| Crystal | Symmetry | System | Theory | Remark | Result | experiment |
|---|---|---|---|---|---|---|
| WTeCl4 | P-1 | - | r2SCAN+D3(BJ) | - | volume 27.7 Å3/atom | - |
| orthorhombic Ge₂Si₂TiW | F222 | - | GGA-PBEsol | - | DOS within ~0.2 eV of EF 0.434 states/eV per atom; Voigt–Reuss–Hill shear modulus 109.2 GPa; VRH-averaged elastic modulus E 269.6 GPa; polarization-averaged intraband plasma energy 3.617 eV; direction-averaged resistivity scaling figure of merit (ρ0λ) 17.66 10⁻¹⁶ Ω m²; Poisson's ratio (Voigt–Reuss–Hill average) 0.235 | - |
| Au3In | Pmmn | -0.75% biaxial strain in the (001) plane | MACE-MPA-0 (machine-learned potential) | without LO-TO splitting | highest optical phonon frequency at Γ 128 cm^-1 | - |
| rhombohedral MoPd₄ | R3̄m | -0.75% biaxial strain parallel to (0001) | r²SCAN | - | DOS within ~0.2 eV of EF 1.230 states/eV per atom; strain energy 2.146 meV atom⁻¹; mean biaxial stress (tension positive) -3.210 GPa | - |
| tetragonal Cu₂FeGa₄ | I4/mmm | - | GGA-PBEsol | - | lowest zone-centre optic mode frequency (negative when imaginary) 73.08 cm^-1 | - |
| monoclinic Ca₃O₄Zn | Pm | - | DFT-LDA | doubtful: it includes the strain energy of another functional's geometry | formation energy from the elements -2.78 eV per atom | - |
| monoclinic Al₂NbRhRu₂ | P2/m | - | r²SCAN | - | cell parameter a 4.316 Å; cell parameter along the b axis 3.129 Å; lattice parameter c 6.671 Å; ρ 8.805 g/cm³; mean nearest-neighbour distance 2.615 Å; average distance from Nb to its 8 nearest neighbors 2.636 Å | - |
| BaPt | P63/mmc | - | r²SCAN | - | calculated bandgap energy 0.00 eV | - |
| Ba2V3O9 | P21 | -1% biaxial strain in the (001) plane | GGA-PBEsol | - | volume 14.4 Å3/atom | unstrained Ba2V3O9 (P21): volume = 14.70 Å³/atom (diffraction) |
| 1T-PdSe₂ | - | +2% [0001] uniaxial strain, lateral dimensions fixed | GGA-PBEsol | - | lowest zone-centre optic mode frequency (negative when imaginary) 113.8 cm^-1 | - |
| monoclinic Ag₃InLa₂ | Cm | - | GGA-PBEsol | - | intrinsic resistivity at 300 K 68.2 micro-ohm cm | - |
| Zn2Hg2SeTe3 | P3m1 | -1.6% biaxial strain in the (10-10) plane | GGA-PBEsol | - | volume 29.3 Å3/atom | - |
| orthorhombic PtTa | Amm2 | - | AM05 | doubtful: it includes the strain energy of another functional's geometry | formation energy from the elements -0.51 eV per atom | - |
| monoclinic LaNbO₄ | - | +2% biaxial strain parallel to (010) | r²SCAN | - | volume 14.3 Å3/atom | unstrained LaNbO4 (C2/c): volume = 13.95 Å³/atom (diffraction) |
| monoclinic CoNiV₁₀ | C2/m | - | BEEF-vdW | - | formation energy from the elements -0.07 eV per atom | - |
| tetragonal Cu₂MgRh | P4/mmm | - | GGA-PBEsol | - | DOS within ~0.2 eV of EF 0.544 states/eV per atom; mean magnitude of the group velocity on the Fermi surface 4.554 10⁵ m/s; Voigt–Reuss–Hill shear modulus 57.43 GPa; VRH-averaged elastic modulus E 152.1 GPa; stiffness matrix element C11 177.3 GPa; stiffness matrix element C12 127.6 GPa | - |
| rhombohedral Ge₃S₂Se₂Sn | R3m | -1% biaxial strain parallel to (0001) | HSE | doubtful: it relaxed to a cell whose proportions differ from the given one's by over 8% | strain energy 0.961 meV atom⁻¹; mean biaxial stress (tension positive) -0.621 GPa | - |
| tetragonal Al₂InN₄Sc | P4̄m2 | +1.6% biaxial strain parallel to (001) | HSE | - | calculated direct band gap 3.252 eV; strain energy 3.716 meV atom⁻¹; mean biaxial stress (tension positive) 2.956 GPa | - |
| orthorhombic AuCa₂Mg | Cmmm | - | AM05 | - | DOS within ~0.4 eV of EF 0.712 states/eV per atom | - |
| hexagonal BaKSb | P6₃/mmc | - | mBEEF | - | formation energy from the elements -0.93 eV per atom | - |
| orthorhombic FrNbS₂Se₂Tl₂ | Fmm2 | - | PET-MAD-S 1.6 (machine-learned potential) | - | highest zone-center phonon frequency of the computed cell 427.2 cm^-1; enthalpy of mixing ΔH_mix from the I4̄2m end members FrTl₂NbS₄ and FrTl₂NbSe₄ -19.40 meV atom⁻¹ | - |
| CaSnO3 | Cmcm | - | LDA (VWN) | - | calculated direct band gap 2.509 eV | - |
| tetragonal TaV₂ | I4/mmm | - | HSE | - | calculated bandgap energy 0.00 eV | TaV2 (C-15, Fd-3m): band gap = 0 eV (a metal, no gap) |
| orthorhombic Cu₃TaTi₂ | Pmmm | - | DFT-LDA | - | volume 13.5 Å3/atom | - |
| Hf2Cl4I3Br | P1 | - | GAM | doubtful: it includes the strain energy of another functional's geometry | enthalpy of mixing ΔH_mix from the P2/c end members HfCl₂Br₂ and HfCl₂I₂ 0.754 meV atom⁻¹ | - |
| Li2HgSiS3Te | Cm | - | GGA-PBEsol | - | aggregate shear-wave velocity VS 1.941 km s⁻¹; ΘD (elastic) 229.9 K | - |
| K3RbBr4 | Cmmm | - | DFT-LDA | - | harmonic average of the effective mass of holes over crystal directions 1.269 m0 | - |
| cubic FeMn₂Si | F4̄3m | - | GGA-PBEsol | not the ground state; doubtful | formation energy from the elements -0.43 eV per atom | - |
| orthorhombic Al₃CuRu₂ | Cmmm | P = 5 GPa | GGA-PBEsol | - | DOS within ~0.2 eV of EF 0.307 states/eV per atom | - |
| NaBC | P-6m2 | - | PBEsol+D3(BJ) | without LO-TO splitting | highest optical phonon frequency at Γ 1091 cm^-1 | - |
| tetragonal La₂MgNTl | P4/mmm | - | r²SCAN | - | DOS within ~0.2 eV of EF 0.274 states/eV per atom; Voigt–Reuss–Hill shear modulus 45.56 GPa; VRH-averaged elastic modulus E 113.1 GPa; stiffness matrix element C11 144.1 GPa; stiffness matrix element C12 27.85 GPa; stiffness matrix element C13 53.87 GPa | - |
| hexagonal K₃P | P6₃/mmc | +1.2% biaxial strain parallel to (0001) | HSE | - | calculated bandgap energy 0.80 eV | - |